First-principles data

Ti₂Sb [I4/mmm, no. 139]
functional: r2SCAN
density: 6.37 g/cm³
energy above competing phases: -24 meV/atom
cohesive energy: 4.52 eV/atom
states at Fermi level: 0.70 per eV per atom

LuMoN₃ [Pna2₁, no. 33]
functional: r2SCAN+rVV10
energy of formation: -1.1 eV per atom

Sr₃Bi₂O₃Te₃ [R3m, no. 160]
functional: HSE06
computed least direct gap: 1.61 eV

Lu3MnPd8Sn4 [Pm-3m]
functional: r2SCAN
net moment: 0.3 μB per atom

BaCu₂Se₂ [Pnma, no. 62]
functional: r2SCAN
volume: 22 Å³ per atom
experiment: volume 21.75 Å³/atom (diffraction)

AlAsO₄ [I4₁md, no. 109], compare: structure
functional: PBEsol
volume in PBEsol: 9.06 Å³ per atom
formation energy in PBEsol: -2.041 eV per atom
experiment: AlAsO4 (P3121): volume 13.68 Å³/atom (diffraction), formation enthalpy -1431.1 kJ/mol (298.15 K)

K₂BaPt₃P₃ [P6̄m2, no. 187]
functional: r2SCAN
ratio of the second-greatest to the greatest of the three principal plasma energies: 1

Th2RhSiP [P63/mmc]
functional: r2SCAN
volume: 23 Å³ per atom

LiNiSn [P6₃/mmc, no. 194]
functional: PBEsol
density: 6.86 g/cm³
states at Fermi level: 0.37 per eV per atom

LaBi2TaO7 [Imma]
functional: r2SCAN
hole mass in the heaviest direction: 17.18 mₑ
holes' distance to the next band at their edge: 0.38 eV
electrons' least distance to the next band, among the states near their edge: 0.10 eV
holes' least distance to the next band, among the states near their edge: 0.25 eV
distance from the electrons' edge to the other spin's: 0.00 eV
distance from the holes' edge to the other spin's: 0.00 eV

Zr₄Ni₄Pb₃Bi [I4̄2m, no. 121]
functional: r2SCAN
density: 9.95 g/cm³
energy above competing phases: 4 meV/atom
cohesive energy: 4.83 eV/atom
states at Fermi level: 0.28 per eV per atom

UV₂O₈ [Cmm2, no. 35]
functional: r2SCAN
volume: 13 Å³ per atom
experiment: UV2O8 (Pnma): volume 15.90 Å³/atom (diffraction)